{"compound": "Pb7O7BBr3", "space_group": "C2/c, #15", "method": "r2SCAN+D3", "volume [Å³/atom]": 21.2, "observed": "volume = 21.17 Å³/atom (293 K, diffraction)"}
{"compound": "BiCdO2Cl", "space_group": "P21/m", "method": "PBE", "volume [Å³/atom]": 20.9, "observed": "volume = 18.65 Å³/atom (293 K, diffraction)"}
{"compound": "MgSrF4", "space_group": "P21, #4", "method": "r2SCAN0", "volume [Å³/atom]": 13.0, "observed": "volume = 13.31 Å³/atom (298 K, diffraction)"}
{"compound": "argyrodite-type Ag7AsS6", "method": "optB86b-vdW", "volume [Å³/atom]": 20.4, "observed": "volume = 20.52 Å³/atom (diffraction)"}
{"compound": "CdCl2-type MnCl2", "method": "rev-vdW-DF2", "volume [Å³/atom]": 22.5}
{"compound": "L12 Pt3Lu", "space_group": "Pm-3m, #221", "method": "r2SCAN", "volume [Å³/atom]": 16.8, "observed": "volume = 16.33 Å³/atom (diffraction)"}
{"compound": "rutile CrO2", "space_group": "P42/mnm, #136", "method": "SCAN", "volume [Å³/atom]": 9.4, "observed": "volume = 9.50 Å³/atom (diffraction)"}
{"compound": "m-GaTe", "method": "PBE", "volume [Å³/atom]": 34.4, "observed": "volume = 29.94 Å³/atom (diffraction)"}
{"compound": "CdYCsSe3", "space_group": "Cmcm, #63", "method": "r2SCAN+rVV10", "volume [Å³/atom]": 31.1, "observed": "volume = 30.91 Å³/atom (153 K, diffraction)"}
{"compound": "double perovskite NbInCa2O6", "method": "r2SCAN", "volume [Å³/atom]": 12.5, "observed": "volume = 12.52 Å³/atom (diffraction)"}
{"compound": "SnMn3", "space_group": "P63/mmc, #194", "method": "AM05", "volume [Å³/atom]": 13.2, "observed": "volume = 15.77 Å³/atom (diffraction)"}
{"compound": "KGaSnSe4", "space_group": "I222", "method": "revPBE+D3", "volume [Å³/atom]": 29.5}
{"compound": "perovskite CoKF3", "method": "r2SCAN0", "volume [Å³/atom]": 13.2, "observed": "volume = 13.49 Å³/atom (diffraction)"}
{"compound": "CsDyZnTe3", "space_group": "Cmcm", "method": "LDA", "volume [Å³/atom]": 33.1, "observed": "volume = 35.46 Å³/atom (153 K, diffraction)"}
{"compound": "portlandite CaO2H2", "method": "HSE06", "volume [Å³/atom]": 11.2, "observed": "volume = 10.96 Å³/atom (298 K, diffraction)"}
{"compound": "Au2Ho", "space_group": "I4/mmm, #139", "method": "HSE06+D3", "volume [Å³/atom]": 19.4, "observed": "volume = 20.15 Å³/atom (diffraction)"}